DFT results

[HISS] La2SnPbO2 (P4mm): excess enthalpy over a mechanical mixture of P4/nmm LaSnO and P4/nmm LaPbO = 2.726 meV/atom
[vdW-DF3-opt2] HfZrCu3 (#63) (remark: doubtful: it includes the strain energy of another functional's geometry): enthalpy of formation = -0.17 eV/atom
[SCAN] Ga5Al2As2Sb5 (#1), neutral arsenic on the antimony site (site 2 of 5), 28-atom host supercell, chemical potentials taken from the elemental phases (remark: doubtful: it includes the strain energy of another functional's geometry): ΔEf = -0.39 eV
[DFT-r2SCAN] RuAl2 (#139), substitutional manganese impurity at the aluminum site, sublattice concentration 1/32: net μ_spin per cell = 4.003 μ_B, maximum atom-resolved spin moment = 3.862 μ_B
[AM05+U] alpha-NiMoO4 (C2/m): maximum atom-resolved spin moment = 1.737 μ_B; vs experimental value: ordered moment 1.62 μB (for Ni, 1.5 K, neutron powder diffraction)
[r²SCAN+D3(BJ)] VS2N3Cl2 (#2) (remark: doubtful): enthalpy of formation = -0.44 eV/atom
[MACE-MPA-0 (machine-learned potential)] Pd4Ni4SnGe3 (#42): isotropic aggregate VS = 1.754 km/s, θD^el = 242.2 K
[DFT-PBEsol] Ti2V3C4 (#12): enthalpy of formation = -0.73 eV/atom
[SCAN+rVV10] beta-MoSi2 (#180), substitutional beryllium impurity at the silicon site, sublattice concentration 1/18 (remark: doubtful: it includes the strain energy of another functional's geometry): ΔE_sub = -0.06 eV
[r²SCAN+rVV10] Rh3CuAl4 (#47), substitutional nickel impurity at the copper site, sublattice concentration 1/4: density of states N(E) averaged over approximately EF ± 0.4 eV = 0.364 states/eV per atom
[DFT-r2SCAN] VWGeSi3 (P4mm), (110) surface, 6.8 Å film: density of states N(E) averaged over approximately EF ± 0.2 eV = 0.786 states/eV per atom
[DFT-PBEsol] Nb7Mo (#139), (100) face, 11.5 Å thick: density of states N(E) averaged over approximately EF ± 0.2 eV = 1.101 states/eV per atom
[DFT-HSE06] TaWMo2P4 (P3m1): density of states N(E) averaged over approximately EF ± 0.2 eV = 0.341 states/eV per atom
[DFT-r2SCAN] Zn3SSeTe (#44), (100) face, 4.0 Å thick: E_vac − E_CBM = 3.08 eV
[DFT-HSE06] YPt2Ga (#194), (10-10) face, 11.3 Å thick (remark: doubtful: it includes the strain energy of another functional's geometry): surface energy σ = 1.82 J m⁻²
[DFT-HSE06] Zr6Mn7 (#166), (10-11) face, 4.2 Å thick: work function = 3.32 eV